According to r²SCAN+rVV10, tetragonal La2O2Te (lanthanum oxytelluride) [I4/mmm] has an E_f of -3.34 eV per atom. According to r²SCAN+D4, elpasolite cesium sodium iron chloride (remark: in its own antiferromagnetic order) has a magnetic moment per atom of 0.00 Bohr magnetons per atom. Experiment gives AlO(OH) (Pnma) a bulk modulus of 145.3 GPa (ultrasonics by Haussühl). At the RPBE, Reuss's bound, as under hydrostatic pressure level, diaspore (AlO(OH)) [Pnma] shows a bulk elastic modulus of 120 GPa. Experimentally, CaTa4O11 (P6322) has a band gap of 4.4 eV (powder). According to RPBE, calciotantite (CaTa4O11) has a calculated energy gap of 3.57 eV. According to r²SCANh, monoclinic MnWO4 (manganese tungsten oxide) [P2/c] (on the r2SCAN+U structure) has a calculated direct band gap of 3.06 eV. At the PBE level, monoclinic CaB3O3(OH)5·4H2O [P2_1/c] shows an E_f of -1.56 eV per atom. According to r²SCANh, tetragonal Na3MoO4Cl [P4/nmm] has a calculated direct band gap of 5.77 eV. In the lab, CaSe (Fm-3m) shows a bulk modulus of 49 GPa (rock-salt). According to LAK, rock-salt CaSe [Fm-3m] has a bulk elastic modulus of 53 GPa. Experimentally, PdGe (Pnma) has a = 5.8, b = 3.5 Å (powder, X-ray diffraction, on the paper's own axes). At the r²SCANh level, orthorhombic palladium monogermanide shows a unit-cell edge length a of 5.747 angstrom, a cell length b of 3.567 angstrom and a cell length c of 6.229 angstrom. Measurements on CuCl (F-43m) find a band gap of 3.3 eV. At the AM05 level, zinc blende copper monochloride shows a calculated direct band gap of 0.65 eV. As measured, GaAs (F-43m) has a static permittivity of 13 (zincblende). At the revPBE+D3 level, zinc-blende GaAs [F-43m] shows a static dielectric constant of 15.0. At the r²SCAN+D3 level, BaAl4Se7 [Pc] shows a unit-cell edge length a of 7.645 angstrom, a cell length b of 6.520 angstrom, a cell length c of 14.696 angstrom and a unit-cell angle β of 121.15 deg.